crystal	space group	case	experiment	theory	remark	result
stannite AZTS	-	ε_biax = +0.75% in the (110) plane	-	PET-MAD-S 1.6 (machine-learned potential)	-	average volume per atom 23 Å³/atom
cubic LiAgGa₂	#225	-	-	vdW-DF2	-	density of states within about 0.2 eV of the Fermi energy 0.353 states/eV per atom; mean carrier speed at the Fermi energy 11.46 10⁵ m/s; C11 31.74 GPa; C12 35.10 GPa; C44 12.54 GPa
trigonal In₃Al₂BN₆	#156	-	-	r2SCAN	-	average volume per atom 12 Å³/atom
orthorhombic SrPbTi₂O₆	#25	-	Pb0.5Sr0.5TiO3 (alloy): optical gap = 3.55 eV (film)	PBEsol	-	computed band gap 2.0 eV
3C-carborundum	-	ε_biax = -0.5% in the (111) plane	-	PET-OMat-S (machine-learned potential)	-	lowest q = 0 optical phonon frequency ν_opt (minus sign if imaginary) 783.2 cm⁻¹
tetragonal barium dioxide	#139	+2% uniaxial strain parallel to [100]	-	LDA (VWN)	-	CBM effective mass 0.56 mₑ
Mg2CdO3	Immm	+3% biaxial strain in the (001) plane, other dimensions held	-	optB88-vdW	-	directionally averaged hole effective mass (harmonic mean) 1.299 mₑ; total energy per atom referenced to zero strain 19.92 meV per atom; average in-plane stress (σxx + σyy)/2 (tensile > 0) 8.978 GPa
orthorhombic GaTa	#65	+1.5% uniaxial strain parallel to [010]	-	MACE-MPA-0 (machine-learned potential)	-	lowest q = 0 optical phonon frequency ν_opt (minus sign if imaginary) 54.39 cm⁻¹
K6Si2O7	P21/c	+4.5% biaxial strain in the (100) plane, other dimensions held	-	PBE	-	CBM effective mass 0.48 mₑ
HfZr2SiO8	Pmm2	-	-	PBE	-	directionally averaged hole effective mass (harmonic mean) 1.478 mₑ
tetragonal MgLuIn₃Tl₃	#115	ε_biax = +1% in the (001) plane	-	PBEsol	-	average volume per atom 25 Å³/atom
monoclinic CaAu₂ZrS₄	#7	-	-	SevenNet-l3i5 (machine-learned potential)	-	bulk modulus B 42 GPa
monoclinic AsAl₂BN₄	#8	P = 6 GPa	-	SCAN	-	CBM effective mass 1.11 mₑ
trigonal MoPt	#164	keeping the MoRu lattice	-	r2SCAN	-	density of states within about 0.2 eV of the Fermi energy 1.032 states/eV per atom
In2Al5As5Sb2	R3m	-	-	PBEsol	-	lowest q = 0 optical phonon frequency ν_opt (minus sign if imaginary) 22.95 cm⁻¹
SnPtSe4	P-3m1	+1.5% uniaxial strain along [11-20], other dimensions held	-	PBE+D3(BJ)	-	density of states within about 0.2 eV of the Fermi energy 0.173 states/eV per atom; total energy per atom referenced to zero strain 2.079 meV per atom; uniaxial stress (tension positive) 1.961 GPa
trigonal Ag₂CuSn	#156	-	-	PET-OMat-S (machine-learned potential)	-	bulk modulus B 75 GPa
hexagonal MnRhGe	#189	-2% uniaxial strain parallel to [11̄00]	-	PBEsol	-	average strain perpendicular to the loading direction 0.826 %
hexagonal Y₂ScAlO₆	#187	P = 9 GPa	-	MS2	-	directionally averaged hole effective mass (harmonic mean) 1.382 mₑ
trigonal HfTi₄Se₁₀	#164	ε_biax = +1.5% in the (0001) plane	-	r2SCAN+rVV10	-	density of states within about 0.4 eV of the Fermi energy 0.221 states/eV per atom
tetragonal Pb₂ZnN₂	#139	-	-	PET-OMAD-S (machine-learned potential)	-	average volume per atom 18 Å³/atom
orthorhombic ditantalum pentoxide	#25	ε_biax = -1% in the (001) plane	unstrained Ta2O5 (Pmmm): volume = 12.73 Å³/atom (diffraction)	PET-MAD-S 1.6 (machine-learned potential)	-	average volume per atom 12 Å³/atom
orthorhombic SrCa₃Si₈	#21	-1.2% uniaxial strain parallel to [010]	-	PBE+SOC	-	density of states within about 0.4 eV of the Fermi energy 0.282 states/eV per atom
trigonal MoVS₂Se₂	#156	-	-	r2SCAN+rVV10	-	total magnetic moment per atom 0.2 μB per atom
Zn4SSe3	Cm	Cm order with 46% unlike pairs	-	Stillinger-Weber (force field)	-	average volume per atom 22 Å³/atom
monoclinic WMo₅	#10	-0.5% uniaxial strain parallel to [100]	-	PBEsol	-	cell length a 2.703 angstrom; b lattice parameter 4.445 angstrom; c 7.687 angstrom; D_calc 11.93 g/cm^3; mean nearest-neighbour distance 2.703 angstrom; min. Mo–1NN distance 2.703 angstrom
NiAs-type BiRh	-	-	volume = 20.55 Å³/atom (diffraction)	PBE	-	average volume per atom 22 Å³/atom
tetragonal NaMn₂InTe₄	#121	-	-	PBE	-	cell length a 6.628 angstrom; c 12.64 angstrom; D_calc 4.534 g/cm^3; mean nearest-neighbour distance 2.780 angstrom; min. Na–1NN distance 3.034 angstrom; distance from Na to its farthest first-shell neighbor 3.034 angstrom
wurtzite InP	P63mc	-	-	GFN1-xTB (tight binding)	-	lowest q = 0 optical phonon frequency ν_opt (minus sign if imaginary) 46.25 cm⁻¹
wurtzite GaP	P63mc	-	-	LDA	-	lowest q = 0 optical phonon frequency ν_opt (minus sign if imaginary) 74.01 cm⁻¹
Cu2Ga2HfSnO8	Imm2	-	-	WC	doubtful: it includes the strain energy of another functional's geometry	enthalpy of formation -1.6 eV per atom
rhombohedral SbFeNi₂O₆	#146	-	-	WC	-	total magnetic moment per atom 0.5 μB per atom